Formula & Space group & Case & expt. & Method & Remark & Result \\
\hline
hafnium niobium titanium oxide HfNbTi$_{2}$O$_{8}$ & Cmm2, #35 & external pressure of 5 GPa & - & GGA-PBEsol & - & lattice constant a 6.566 angstrom; cell parameter along the b axis 6.633 angstrom; unit-cell parameter c 6.050 angstrom; theoretical density 6.240 g/cm³; average nearest-neighbor distance ⟨d$_{NN}$⟩ 1.968 angstrom; min. O–1NN distance 1.928 angstrom \\
Al4C2Ge & R3m & - & - & GGA-PBE & - & lattice constant a 3.227 angstrom; unit-cell parameter c 34.21 angstrom; theoretical density 3.303 g/cm³; average nearest-neighbor distance ⟨d$_{NN}$⟩ 2.137 angstrom; min. Al–1NN distance 1.890 angstrom; distance from Al to its farthest first-shell neighbor 2.393 angstrom \\
Mn-Fe-Co compound MnFe$_{2}$Co & Pmmm, #47 & -1.5% [100] uniaxial strain & - & GGA-PBE & - & lattice constant a 2.773 angstrom; cell parameter along the b axis 4.038 angstrom; unit-cell parameter c 4.048 angstrom; theoretical density 8.263 g/cm³; average nearest-neighbor distance ⟨d$_{NN}$⟩ 2.449 angstrom; min. Mn–1NN distance 2.449 angstrom \\
hexagonal ReB2 & P63/mmc & +2% uniaxial strain along [1-100] & unstrained ReB2 (P63/mmc): a = 2.899, c = 7.493 Å (synchrotron powder XRD); unstrained ReB2 (hexagonal, P63/mmc): density = 12.68 g/cm³ (theoretical density) & GGA-PBEsol & - & lattice constant a 2.936 angstrom; unit-cell parameter c 7.449 angstrom; theoretical density 12.57 g/cm³; average nearest-neighbor distance ⟨d$_{NN}$⟩ 1.960 angstrom; min. Re–1NN distance 2.223 angstrom; distance from Re to its farthest first-shell neighbor 2.265 angstrom \\
tantalum niobium oxide TaNbO$_{5}$ & Pmn2$_{1}$, #31 & biaxially strained by +1.6% in the (001) plane & - & GGA-PBE & - & lattice constant a 3.922 angstrom; cell parameter along the b axis 4.014 angstrom; unit-cell parameter c 12.89 angstrom; theoretical density 5.791 g/cm³; average nearest-neighbor distance ⟨d$_{NN}$⟩ 1.883 angstrom; min. Ta–1NN distance 1.836 angstrom \\
wurtzite InAs & P63mc & - & a = 4.274 Å (wurtzite); InAs (sphalerite, F-43m): density = 5.66 g/cm³ & GGA-PBE & - & lattice constant a 4.368 angstrom; unit-cell parameter c 7.175 angstrom; theoretical density 5.314 g/cm³; average nearest-neighbor distance ⟨d$_{NN}$⟩ 2.678 angstrom; shortest In–X distance (X any atom) 2.678 angstrom \\
ordered Ga$_{0.5}$Al$_{0.5}$Bi & P3m1, #156 & -2.4% [0001] uniaxial strain & - & GGA-PBEsol & - & lattice constant a 4.497 angstrom; unit-cell parameter c 7.181 angstrom; theoretical density 6.797 g/cm³; average nearest-neighbor distance ⟨d$_{NN}$⟩ 2.726 angstrom; min. Bi–1NN distance 2.718 angstrom; distance from Bi to its farthest first-shell neighbor 2.737 angstrom \\
lead zirconium titanium oxide Pb$_{5}$Zr$_{3}$Ti$_{2}$O$_{15}$ & R3m, #160 & biaxially strained by +1.2% in the (0001) plane & - & GGA-PBE & - & lattice constant a 5.882 angstrom; unit-cell parameter c 36.04 angstrom; theoretical density 7.592 g/cm³; average nearest-neighbor distance ⟨d$_{NN}$⟩ 2.079 angstrom; min. O–1NN distance 1.879 angstrom; distance from O to its farthest first-shell neighbor 2.452 angstrom \\
Cr3AlB6O15 & R3 & - & - & PBE+U & - & lattice constant a 11.96 angstrom; unit-cell parameter c 6.632 angstrom \\
Fe2GaO4 & Imma & +2.4% biaxial strain in the (001) plane & - & GGA-PBE & - & lattice constant a 5.973 angstrom; cell parameter along the b axis 6.175 angstrom; unit-cell parameter c 8.278 angstrom; theoretical density 5.339 g/cm³; average nearest-neighbor distance ⟨d$_{NN}$⟩ 1.964 angstrom; min. O–1NN distance 1.918 angstrom \\
Ga4PAs2Sb & Pmm2 & - & - & GGA-PBEsol & - & lattice constant a 4.041 angstrom; cell parameter along the b axis 8.096 angstrom; unit-cell parameter c 5.702 angstrom; theoretical density 5.177 g/cm³; average nearest-neighbor distance ⟨d$_{NN}$⟩ 2.429 angstrom \\
monoclinic AuAlSb4O12 & No. 10 & (010)-plane biaxial strain: -1.6% & - & GGA-PBE & - & lattice constant a 4.499 angstrom; cell parameter along the b axis 9.484 angstrom; unit-cell parameter c 5.163 angstrom; theoretical density 6.807 g/cm³; average nearest-neighbor distance ⟨d$_{NN}$⟩ 2.021 angstrom; min. O–1NN distance 1.962 angstrom \\
SnSi$_{2}$GeO$_{8}$ & P$\bar{1}$, #2 & - & - & r²SCAN & - & lattice constant a 4.414 angstrom; cell parameter along the b axis 5.196 angstrom; unit-cell parameter c 5.198 angstrom; theoretical density 5.669 g/cm³; average nearest-neighbor distance ⟨d$_{NN}$⟩ 1.806 angstrom \\
Mn5O8 & C2/m & +2% biaxial strain in the (001) plane & Mn5O8 (C2/m): a = 10.372, b = 5.733, c = 4.86 Å (298 K, neutron powder diffraction, on the paper's own axes); unstrained Mn5O8 (monoclinic, C2/m): density = 4.85 g/cm³ (293 K) & GGA-PBEsol & doubtful: this method may have relaxed the cell to another structure than the given one & lattice constant a 9.757 angstrom; cell parameter along the b axis 5.771 angstrom; unit-cell parameter c 4.802 angstrom; theoretical density 5.033 g/cm³; average nearest-neighbor distance ⟨d$_{NN}$⟩ 1.890 angstrom; min. Mn–1NN distance 1.867 angstrom \\
η-Fe$_{2}$C & - & biaxially strained by +1.5% in the (100) plane & Fe2C (Pnnm): a = 4.318 Å (nanostructure, quoted experiment, on the paper's own axes); unstrained Fe2C (phase not stated): density = 7.185 g/cm³ (X-ray) & GGA-PBEsol & - & lattice constant a 4.188 angstrom; cell parameter along the b axis 4.712 angstrom; unit-cell parameter c 2.846 angstrom; theoretical density 7.316 g/cm³; average nearest-neighbor distance ⟨d$_{NN}$⟩ 1.915 angstrom; min. C–1NN distance 1.915 angstrom \\
Al7PAs6 & Imm2 & -1% biaxial strain in the (001) plane & - & GGA-PBE & - & lattice constant a 3.995 angstrom; cell parameter along the b axis 27.95 angstrom; unit-cell parameter c 5.752 angstrom; theoretical density 3.462 g/cm³; average nearest-neighbor distance ⟨d$_{NN}$⟩ 2.448 angstrom; min. As–1NN distance 2.466 angstrom \\